Ir4CuGa3 (I4/mmm, #139), (100) facet, 8.5 Å film by r²SCAN → mean distance to the nearest neighbour 2.540 Å, distance between the film's outermost nuclei 6.768 Å, shortest distance between two atoms 2.504 Å
Na2FeSe2 (Ibam), neutral Na vacancy, 30-atom cell by HISS (remark: not the ground state; doubtful: the cells may differ in a second way, such as a distortion that only some of them made, so their differences needn't come from the stated change) → calculated widest gap near the Fermi level 2.013 eV, calculated gap between filled and empty levels 2.013 eV
famatinite (Cu3SbS4), Sb-site Bi (BiSb), 1 in 4 by r²SCAN → lattice constant a 5.387 Å, lattice constant c 10.80 Å, mean distance from the doped site to its 4 nearest neighbours 2.608 Å, change in volume per atom 1.165 %
ordered MgSn0.5Ge0.5N2 (Pc, #7), neutral Sn-site vacancy (VSn), 32-atom cell by GGA-PBEsol (remark: doubtful) → largest spin moment on one atom 0.542 μB
ScTi3 (Pmmn, #59), (001) facet, 10.4 Å film by GGA-PBEsol → surface energy 1.72 J/m²
SnSSe (R3m), neutral S vacancy (site 2 of 2), 24-atom cell by GW (G0W0 from r²SCAN) → calculated widest gap near the Fermi level 1.188 eV, calculated gap between filled and empty levels 1.188 eV [experiment: SnSSe (alloy, P-3m1): band gap = 1.59 eV (nanostructure, diffuse reflectance)]
Sr3Si5 (P31m, #157), neutral interstitial H (H(i)), 24-atom cell, from the pure elements by optB88-vdW (remark: doubtful: it includes the strain energy of another functional's geometry) → defect formation energy -0.04 eV
Cu2NiAsS4 (I-42m, #121), (100) facet, 7.8 Å film by HSE06 → calculated band gap 0.00 eV